Computed values

| compound | space group | system | method | remark | result | experimental value |
|---|---|---|---|---|---|---|
| La-Pd-Zn compound LaPd₄Zn | Cmmm | - | SCAN+rVV10 | - | near-Fermi-level density of states (DOS, window half-width ≈ 0.2 eV) 0.353 states/eV per atom | - |
| SiF₄ | I-43m | under 8 GPa | DFT (LDA) | without LO-TO splitting | highest-frequency Γ mode without LO–TO splitting 978 cm-1 | - |
| manganese oxide MnO | F-43m | - | DFT (r2SCAN) | - | volume per atom 13.6 Å3/atom | MnO (Fm-3m): volume 10.99 Å³/atom (diffraction) |
| strontium lead chloride SrPbCl₄ | R-3m | 1/1 SL | DFT (LDA) | - | theoretical band-gap energy 3.95 eV | - |
| CsRbS2 | Pmc21 | - | DFT (r2SCAN) | - | ρ_calc 3.553 g/cm3; mean nearest-neighbour distance 2.745 Å; a-axis length 4.435 Å; cell parameter along the c axis 10.30 Å; average distance from the S site to its first coordination shell 2.136 Å | - |
| La-Al-Zn-Cd compound La₆Al₃Zn₂Cd | Cmmm | - | PET-MAD-S 1.6 (machine-learned potential) | - | formation enthalpy -0.35 eV atom⁻¹ | - |
| Sr-Mg-Pt compound SrMg₂Pt | R3m | - | SevenNet-l3i5 (machine-learned potential) | - | softest optical mode frequency at q = 0 (negative if unstable) 70.64 cm-1 | - |
| Mg₂Pb₄Se₅Te | P3m1 | - | PET-OMat-S (machine-learned potential) | - | formation enthalpy -0.62 eV atom⁻¹ | - |
| CaPb₃Te₂Br₄ | Pm | - | DFT (r2SCAN) | doubtful: it includes the strain energy of another functional's geometry | mixing energy relative to Pb₂TeBr₂ and Ca₂TeBr₂ in the R-3m structure -1.663 meV/atom | - |
| Y4Zr4PbSb3 | I4mm | - | DFT (r2SCAN) | - | volume per atom 25.9 Å3/atom | - |
| NbCdI4 | C2/m | - | DFT (LDA) | - | volume per atom 31.3 Å3/atom | - |
| barium strontium lead selenide Ba₂SrPbSe₄ | P2/m | - | AM05 | - | theoretical minimum direct band gap 2.235 eV | - |
| Ti-Hf-Al compound Ti₆HfAl | P-6m2 | (0001) biaxial strain, ε = -0.5% | DFT (r2SCAN) | - | volume per atom 17.6 Å3/atom | - |
| Ba2MgS3 | P-3m1 | - | DFT (r2SCAN) | without LO-TO splitting | highest-frequency Γ mode without LO–TO splitting 295 cm-1 | - |
| Ir-Cu-Zn compound Ir₂CuZn | C2/m | - | LDA (VWN) | - | near-Fermi-level density of states (DOS, window half-width ≈ 0.2 eV) 0.902 states/eV per atom; average v_F 3.280 10⁵ m/s | - |
| Ni-Sn compound NiSn | P2₁/m | constrained to the CuSn lattice | hybrid DFT (HSE06) | without LO-TO splitting | highest-frequency Γ mode without LO–TO splitting 183 cm-1 | - |